## tetragonal Ba11O16Sr4Y (I4/mmm), (103) facet
r2SCAN meta-GGA results
E_surf: 0.5 J/m^2

## monoclinic O8SiTiZr2 (P2)
r2SCAN meta-GGA results
enthalpy of formation: -3.3 eV/atom

## orthorhombic N2SnTi4 (Cmcm), (130) facet
the study of adsorption in HSE06+D4 (starting from r2SCAN's structures) results
HSE06+D4 adsorption energy of chlorine: -2.78 eV

## Mg2HgCdSe4 (I-4)
G0W0@r2SCAN results
calculated E_g (G0W0): 2.50 eV

## cubic B3Ca5N6 (Im-3m), neutral vacant N site (VN)
r2SCAN with the RPA's correction results
formation energy of a neutral N vacancy including the random phase approximation correction: 2.71 eV

## rhombohedral Sb8Te9 (R-3m)
r2SCAN+rVV10 results
average volume per atom: 33 Å3/atom
measured: volume = 31.85 Å³/atom (293 K, diffraction)

## Fe3GaN (R-3m), (10-11) surface
r2SCAN meta-GGA results
E_surf: 1.3 J/m^2

## Zn2SnGeN4 (Pmn21)
r2SCAN+rVV10 results
average volume per atom: 12 Å3/atom

## orthorhombic AsCa2NO3 (Pnma)
r2SCAN meta-GGA results
average volume per atom: 14 Å3/atom

## orthorhombic Au3Ti (Pmmn)
r2SCAN meta-GGA results
K_0: 160 GPa

## spinel ZnIn2O4 (Fd-3m)
HSEsol results
calculated E_gap: 3.0 eV

## triclinic Ag7Cd4Ge4S16Zn (P1)
r2SCANh results
average volume per atom: 23 Å3/atom

## tetragonal LaPt2Zn4 (P42/mnm)
r2SCAN meta-GGA results
shear modulus μ: 27 GPa
Young's modulus: 74 GPa

## orthorhombic MoTiV2 (Immm), (010) facet
r2SCAN meta-GGA results
E_surf: 2.3 J/m^2

## monoclinic Bi15O24Y (Pm), (112) facet
r2SCAN+rVV10 results
E_surf: 0.7 J/m^2

## triclinic CrLi4O5 (P-1), (11-1) facet
r2SCAN+rVV10 results
ionization potential (semilocal DFT): 5.89 eV
electron affinity at the semilocal level: 4.50 eV

## rhombohedral ordered In0.5Ga0.5As0.5P0.5 (R3m)
r2SCAN meta-GGA results
K_0: 70 GPa

## orthorhombic La4Si2Sn5 (Pmm2), (001) facet
r2SCAN meta-GGA results
E_surf: 0.6 J/m^2

## Ti3V2Ge3 (P63/mcm)
r2SCAN+rVV10 results
shear modulus μ: 92 GPa
Young's modulus: 229 GPa

## monoclinic Mg2Na3O6Sb (C2/m), (10-1) facet
r2SCAN meta-GGA results
E_surf: 1.0 J/m^2

## MgHg2CdS4 (I-42m)
an optimally tuned hybrid (PBE-based, with a spin-orbit correction) results
calculated E_g^dir − E_g (optimally tuned hybrid): 0.00 eV

## ceria (CeO2)
r2SCAN meta-GGA results
average volume per atom: 13 Å3/atom
measured: volume = 13.19 Å³/atom (295 K, diffraction)

## tetragonal Ag2GeMgO4 (I-4)
a search for surface states (r2SCAN+rVV10) results
remark: a learned potential puts a cut that couldn't be used 0.09 J/m² lower
calculated in-gap extent of unoccupied surface states below the bulk CBM: 0.00 eV
calculated extent of occupied surface states into the band gap: 0.40 eV
calculated energy range of the band gap covered by surface states: 0.40 eV

## cubic C27CoSi26 (F-43m), (110) facet
r2SCAN meta-GGA results
E_vac − E_F: 5.2 eV